Computed values

PBEsol+DMFT run on Fe5Co (P4/mmm), Ni substituting for Co, 1 in 4 finished: maximum long-time d-shell magnetic moment in the paramagnetic phase = 2.046 μB, instantaneous d-shell moment (maximum over sites) = 2.472 μB
DFT-HSE06 run on tetragonal cadmium zinc selenide CdZn3Se4 (P-4m2, #115), Sb_Se (next to 4 Zn), site fraction 1/16 (remark: doubtful: differences from other cells or methods may come from unequal k-meshes, smearings or other settings) finished: calculated largest E_g near the Fermi energy = 0.926 eV [measured: CdZn3Se4 (alloy, F-43m): band gap = 2.46 eV (film, 15 K, photoluminescence)]
DFT-PBEsol run on Mn5PtNi6 (Pmmm), neutral Ni vacancy (next to 8 Mn and 4 Ni), 24-atom cell, from the pure elements finished: E_form = 2.0 eV
DFT-r2SCAN run on trigonal Y3ZnAg2 intermetallic (P-3m1, #164) finished: average volume per atom = 23 Å³ per atom
PET-OMat-S (machine-learned potential) run on monoclinic Mo2 Se7 Te1 V2 (Cm, #8), neutral H_i, relative to the pure elements, supercell of 24 atoms (remark: doubtful: it includes the strain energy of another functional's geometry) finished: E_form = -0.1 eV
HSE12 run on monoclinic copper cadmium indium selenide Cu2CdIn2Se5 (Cm, #8), (010) surface, d_slab = 8.3 Å finished: valence band maximum below the vacuum level = 5.8 eV
DFT-r2SCAN run on MgTiTa2O8 (C2), Nb substituting for Ti, 1 in 4 finished: energy of substitution = 2.2 eV
HISS run on TaNiP (Pnma) finished: calculated bandgap energy = 0.0 eV
DFT-r2SCAN run on tetragonal LaIr2In2 intermetallic (I4/mmm, #139) finished: calculated bandgap energy = 0.0 eV
DFT-r2SCAN run on trigonal C1 Ge2 Si5 (P3m1, #156), neutral C_Si (site 4 of 5), 32-atom simulation cell finished: average DOS within approximately ±0.4 eV of the Fermi level = 0.075 states/eV per atom
HSE03 run on hexagonal IrCo2Ni intermetallic (P-6m2, #187), (11-20) surface, d_slab = 7.8 Å finished: net magnetic moment μ = 1.4 μ_B/atom
BLYP+D3(BJ) run on triclinic As1 Ga5 In2 P6 (P1, #1), Al_In (next to 2 As and 2 P), site fraction 1/4 (remark: doubtful: it includes the strain energy of another functional's geometry) finished: energy of substitution = -1.2 eV